Simulation summary

[LDA] rhombohedral PbSiPAs (R3m, rhombohedral), 4 GPa: mean atomic volume = 21.3 Å³/atom
[LDA] trigonal ZrSi3O8 (P3m1, trigonal): theoretical E_gap = 4.43 eV
[PBE] monoclinic ordered Hf0.5Zr0.5NbSe4 (P2/m, monoclinic): calculated density = 6.854 g/cm^3, average nearest-neighbor distance = 2.727 Å, cell parameter a = 8.294 Å, unit-cell parameter b = 3.950 Å, unit cell dimension c = 8.430 Å, β angle of the conventional unit cell = 107.5 deg
[PBEsol] monoclinic Y3Sc2InN6 (Cm, monoclinic), +1.5% shear deformation between [100] and [010]: theoretical direct gap Eg,dir = 0.927 eV
[LDA] monoclinic ordered Ge0.5Si0.5SSe (C2, monoclinic), +0.5% uniaxial deformation along [001]: strain energy per atom = 0.025 meV atom⁻¹, axial stress under uniaxial loading (tensile positive) = 0.127 GPa
[PBEsol] fcc titanium: density of states within about 0.2 eV of the Fermi energy = 1.647 states/eV per atom, average Fermi velocity = 3.559 10⁵ m/s, GH = 37.12 GPa, Young's modulus (Voigt–Reuss–Hill average) = 100.5 GPa, E − E_hcp = 57.68 meV atom⁻¹, Hill-averaged Poisson ratio = 0.354 [expt.: Ti (P63/mmc): shear modulus = 45 GPa (298 K, annealed), Young's modulus = 120 GPa (polycrystal, 99.4 wt.% purity), Poisson's ratio = 0.321 (isotropic)]
[PBE+D3(BJ)] LiGaCl4, sheet (remark: without LO-TO splitting): highest phonon wavenumber at q = 0 (without LO–TO splitting) = 384 1/cm
[revPBE] trigonal Cd4Zn2S5Te (P3m1, trigonal): mean atomic volume = 26.0 Å³/atom
[LDA] rhombohedral Mo2RhNiAl4 (R-3m, rhombohedral), 12 GPa: density of states within about 0.2 eV of the Fermi energy = 1.067 states/eV per atom
[PBE] WMoGe2Si2 (Amm2) (remark: doubtful): density of states within about 0.2 eV of the Fermi energy = 0.152 states/eV per atom
[PBEsol] monoclinic Cr2AlAs (P21, monoclinic), (100) plane strained biaxially by +3%, remaining dimensions unchanged (remark: doubtful): density of states within about 0.2 eV of the Fermi energy = 0.839 states/eV per atom, degree of spin polarisation around EF = 12.46 %, largest on-site spin moment = 1.665 Bohr magnetons, strain energy per atom = 22.92 meV atom⁻¹, direction-averaged in-plane stress σip (positive for tension) = 8.768 GPa
[PBEsol] HfW2S3Se3, atomically thin sheet, in-plane εxx = εyy = +1.5% (remark: doubtful): electron affinity χ = 5.43 eV
[PBEsol] tetragonal FeCoO2 (P4/mmm, tetragonal), +0.75% (001) biaxial strain (remark: not the ground state): magnetization M = 1.73 μ_B/atom
[PBE] cubic ordered Sn0.75Si0.25C (P-43m, cubic), +0.75% (001) biaxial strain: mean atomic volume = 14.8 Å³/atom
[SevenNet-l3i5 (machine-learned potential)] trigonal ordered In0.5Ga0.5P0.5As0.5 (P3m1, trigonal), +1% (0001) biaxial strain: strain energy per atom = 1.773 meV atom⁻¹, direction-averaged in-plane stress σip (positive for tension) = 1.119 GPa
[r2SCAN] trigonal Pb5SiC2 (P3m1, trigonal): density of states within about 0.2 eV of the Fermi energy = 0.476 states/eV per atom
[GFN1-xTB (tight binding)] trigonal GeSi2 (P3m1, trigonal): mean atomic volume = 22.7 Å³/atom
[PBE0@PBE] cubic aluminum nitride (AlN) (F-43m, cubic): theoretical E_gap = 5.24 eV [expt.: band gap = 5.34 eV (zinc blende, indirect)]
[PBE+rVV10L] ordered W0.5Mo0.5Te2, atomically thin sheet: theoretical E_gap = 1.19 eV
[PBE] trigonal ordered CdS0.5Se0.5 (P3m1, trigonal): GH = 15.75 GPa, Young's modulus (Voigt–Reuss–Hill average) = 42.57 GPa, second-order elastic constant C11 = 69.83 GPa, second-order elastic constant C12 = 39.21 GPa, second-order elastic constant C13 = 32.93 GPa
[SevenNet-l3i5 (machine-learned potential)] tetragonal Ni2NCl (P42, tetragonal): GH = 24.67 GPa, Young's modulus (Voigt–Reuss–Hill average) = 68.62 GPa, second-order elastic constant C11 = 183.6 GPa, second-order elastic constant C12 = 66.89 GPa, second-order elastic constant C13 = 82.62 GPa, second-order elastic constant C33 = 123.8 GPa
[r²SCAN0] orthorhombic vanadium pentoxide (V2O5) (Pbam, orthorhombic): theoretical direct gap Eg,dir = 3.512 eV [expt.: V2O5 (Pmmn): smallest direct gap = 2.3 eV (powder, diffuse reflectance)]
[r2SCAN] BeTe3 (P-421m): theoretical E_gap = 0.38 eV
[PBEsol] monoclinic GaAsP2Se6 (P21, monoclinic), +1% (100) biaxial strain: cell parameter a = 6.573 Å, unit-cell parameter b = 7.498 Å, unit cell dimension c = 9.793 Å, calculated density = 4.684 g/cm^3, average nearest-neighbor distance = 2.293 Å, shortest Se–neighbor distance in the first coordination shell = 2.150 Å